At the DFT (r2SCAN) level, Ni5O6 (space group C2/m) shows a volume of 9.5 Å³/atom.
At the DFT (r2SCAN) level, Cd2HgO3 (space group R-3m) shows a volume of 15.1 Å³/atom.
According to DFT (r2SCAN), ZrPtGa (space group P-62c) has a volume of 17.6 Å³/atom.
At the DFT (r2SCAN) level, Ti4N (space group Cmmm) shows a volume of 14.6 Å³/atom.
At the DFT (r2SCAN) level, SnCu2Li (space group P6_3/mmc) shows a volume of 15.0 Å³/atom.
At the DFT (r2SCAN) level, CdGeN2 (space group Pna2_1) shows a volume of 13.1 Å³/atom.
At the DFT (r2SCAN) level, Ta3HfC4 (space group Pm-3m) shows a volume of 11.4 Å³/atom.
At the r2SCAN+rVV10 level, Na2SeO3 (space group P2_1/c) shows a volume of 13.4 Å³/atom. As measured, it has a volume of 14.03 Å³/atom (293 K, diffraction).
At the DFT (r2SCAN) level, Heusler InCu2Sc shows a volume of 16.1 Å³/atom. In experiments on it, the volume is 16.09 Å³/atom (diffraction).
At the DFT (r2SCAN) level, Hf2TcIn (space group P4/mmm) shows a volume of 19.4 Å³/atom.
According to DFT (r2SCAN), V2Nb4Si5 (space group Ibam) has a volume of 14.6 Å³/atom.
At the DFT (r2SCAN) level, Mn2Fe3Al3 (space group Immm) shows a volume of 13.1 Å³/atom.
According to DFT (r2SCAN), TiCrN2 (space group R-3m) has a volume of 9.2 Å³/atom.
At the DFT (r2SCAN) level, Ba3Zr2O7 (space group I4/mmm) shows a volume of 16.1 Å³/atom.
According to DFT (r2SCAN), LaB3O6 (space group P21/c) has a volume of 9.1 Å³/atom. Measurements on LaB3O6 (C2/c) find a volume of 10.53 Å³/atom (diffraction).
At the DFT (r2SCAN) level, ZnSrO2 (space group P3_121) shows a volume of 15.2 Å³/atom. In the lab, ZnSrO2 (Pnma) shows a volume of 13.90 Å³/atom (diffraction).
According to r2SCAN+rVV10, CdP2 (space group Pna21) has a volume of 23.1 Å³/atom. Measurements on it find a volume of 23.07 Å³/atom (diffraction).
At the DFT (r2SCAN) level, AlFeSc (space group Amm2) shows a volume of 16.2 Å³/atom.
At the DFT (r2SCAN) level, Pt3Si (space group Pnma) shows a volume of 14.8 Å³/atom.
At the DFT (r2SCAN) level, chalcopyrite AlAgTe2 shows a volume of 30.7 Å³/atom. Experiment gives it a volume of 29.31 Å³/atom (diffraction).
According to DFT (r2SCAN), WRh (space group Pmma) has a volume of 14.6 Å³/atom.
At the DFT (r2SCAN) level, BiPbTl (space group Cmc2_1) shows a volume of 33.0 Å³/atom.
According to DFT (r2SCAN), NiAs-type TiSb has a volume of 22.1 Å³/atom. Experiment gives it a volume of 22.91 Å³/atom (diffraction).
At the DFT (r2SCAN) level, Au3LaCa2 (space group Cmmm) shows a volume of 24.6 Å³/atom.
According to DFT (r2SCAN), MgNbRu2 (space group P4/mmm) has a volume of 15.4 Å³/atom.
At the DFT (r2SCAN) level, GaSc (space group Cmcm) shows a volume of 19.9 Å³/atom. In the lab, it shows a volume of 19.98 Å³/atom (diffraction).
At the DFT (r2SCAN) level, chalcopyrite ZnSnP2 (space group I-42d) shows a volume of 22.6 Å³/atom.
At the DFT (r2SCAN) level, NiZrGe (space group Pnma) shows a volume of 15.5 Å³/atom.
According to DFT (r2SCAN), LiNpSb2 (space group P4/nmm) has a volume of 25.4 Å³/atom.
At the DFT (r2SCAN) level, W2Mn3Si (space group P63/mmc) shows a volume of 12.7 Å³/atom.
According to DFT (r2SCAN), Pb3Y5 (space group P6_3/mcm) has a volume of 29.4 Å³/atom.
At the DFT (r2SCAN) level, SnNi2Mg (space group Fm-3m) shows a volume of 14.2 Å³/atom. As measured, it has a volume of 14.17 Å³/atom (diffraction).